DFT results

WC-type CrC (P-6m2) was studied in DFT (PBEsol), where its electronic DOS in a window of about ±0.2 eV centered on the Fermi energy equals 0.316 states/eV per atom, its Fermi velocity averaged over the Fermi surface equals 3.778 10⁵ m/s, its shear modulus (VRH average) equals 264.5 GPa, its Young's modulus (Voigt–Reuss–Hill average) equals 641.3 GPa, its elastic tensor component C11 equals 629.1 GPa and its elastic tensor component C12 equals 190.9 GPa. Within revTPSS, Pt4SiGe3 (Pm, No. 6) is found to have an electronic DOS in a window of about ±0.2 eV centered on the Fermi energy of 0.240 states/eV per atom. Au3NbSe4 (P-43m) was studied in DFT (PBE), where its hole effective mass (harmonic mean over directions) equals 0.440 m_0, its shear modulus (VRH average) equals 16.57 GPa, its Young's modulus (Voigt–Reuss–Hill average) equals 42.22 GPa, its elastic tensor component C11 equals 61.82 GPa and its elastic tensor component C12 equals 15.77 GPa. CoPtPdNi (Cmmm, No. 65) was studied in DFT (PBE), where its electronic DOS in a window of about ±0.2 eV centered on the Fermi energy equals 1.258 states/eV per atom, its degree of spin polarisation around EF equals -62.37 % and its maximum spin magnetic moment on a single atom equals 1.950 μB. Within r2SCAN meta-GGA, NbCrN2 (Pmm2, No. 25) is found to have an electronic DOS in a window of about ±0.2 eV centered on the Fermi energy of 0.455 states/eV per atom and a Fermi velocity averaged over the Fermi surface of 2.744 10⁵ m/s. Measurements on unstrained MgTe (P63mc) find a volume of 33.00 Å³/atom (diffraction). wurtzite MgTe ((11-20) in-plane biaxial strain of -2%) was studied in DFT (PBEsol), where its atomic volume equals 32.8 Å^3/atom. InGaAl4N6 (P3m1) (-0.75% biaxial strain in the (0001) plane) was studied in DFT (PBE), where its CBM effective mass equals 0.32 m_0. AgCl (Pm-3m, No. 221) was studied in AM05 (remark: doubtful: it includes the strain energy of another functional's geometry), where its relative energy (rocksalt phase = 0) equals 130.1 meV/atom. Within AM05, HfNb2GeO8 (Cm, No. 8) (remark: doubtful) is found to have a hole effective mass (harmonic mean over directions) of 2.525 m_0. Within DFT (PBEsol), Ti2CGe MAX phase (uniaxially strained by -1.5% along [0001]) is found to have an atomic volume of 12.9 Å^3/atom. Ag4SbAs (P4mm, No. 99) (uniaxially strained by -1.5% along [100]) was studied in DFT (PBE), where its electronic DOS in a window of about ±0.2 eV centered on the Fermi energy equals 0.422 states/eV per atom, its elastic strain energy equals 0.414 meV/atom and its applied uniaxial stress (σ > 0 for tension) equals -0.446 GPa. Within rev-vdW-DF2, SnGeO2 (Pmn21, No. 31) is found to have a density of 5.110 g/cm^3, an avg. NN distance rNN of 2.020 angstrom, a cell parameter a of 3.237 angstrom, a b-axis length of 9.864 angstrom, a unit-cell edge length c of 4.546 angstrom and an average O-site bond length (3 nearest neighbors) of 2.057 angstrom. Within SevenNet-0 (machine-learned potential), MoPtNi (Imm2) (-2% uniaxial strain along [001]) is found to have an atomic volume of 13.9 Å^3/atom. Within DFT (PBE), Tl5RbCl5Br (Pmmm, No. 47) (remark: doubtful) is found to have a CBM effective mass of 0.38 m_0. AlB3N4 (Pmm2, No. 25) (at 4.5 GPa) was studied in GLLB-SC (remark: doubtful), where its CBM effective mass equals 0.77 m_0. MnZnTe2 (P-4m2, No. 115) was studied in DFT-LDA (remark: not the ground state), where its density equals 5.591 g/cm^3, its avg. NN distance rNN equals 2.620 angstrom, its cell parameter a equals 4.272 angstrom, its unit-cell edge length c equals 6.111 angstrom and its minimum distance from Zn to any other atom equals 2.614 angstrom. Sr3HfMn2O9 (P4mm, No. 99) ((001) biaxial strain, ε∥ = -2.25%, ε⊥ = 0) was studied in DFT (PBEsol), where its electronic DOS in a window of about ±0.4 eV centered on the Fermi energy equals 0.272 states/eV per atom, its degree of spin polarisation around EF equals -21.53 %, its maximum spin magnetic moment on a single atom equals 2.594 μB, its elastic strain energy equals 14.47 meV/atom and its mean in-plane stress σ∥ (positive = tensile) equals -9.068 GPa. Measurements on Al (fcc, Fm-3m) find a bulk modulus of 76 GPa. Within CHGNet 0.3.0 (machine-learned potential), hcp Al is found to have a K0 of 56 GPa. Within r2SCAN meta-GGA, a 2D slab of PdTe2 (remark: doubtful) is found to have a hole effective mass (harmonic mean over directions) of 1.051 m_0. Within r2SCAN+D3(BJ), CdSiN2 (P-6m2, No. 187) is found to have an electronic DOS in a window of about ±0.2 eV centered on the Fermi energy of 0.451 states/eV per atom and a Fermi velocity averaged over the Fermi surface of 3.955 10⁵ m/s. Within GW (G0W0 from PBE), ScGe2SbSe5 (P3m1) is found to have a calculated E_gap of 0.90 eV. Within DFT (PBEsol), CaHgGeSb2 (P-6m2, No. 187) ((0001) in-plane biaxial strain of -2.4%) is found to have an electronic DOS in a window of about ±0.2 eV centered on the Fermi energy of 0.484 states/eV per atom. Within DFT (PBE), CaCdAlSi2 (P3m1, No. 156) (in the unit cell of SrCdAlSi2) is found to have an electronic DOS in a window of about ±0.2 eV centered on the Fermi energy of 0.387 states/eV per atom. Within DFT (PBE), Sr2RuPbO6 (I4/m, No. 87) is found to have a magnetic moment of 0.22 μB per atom.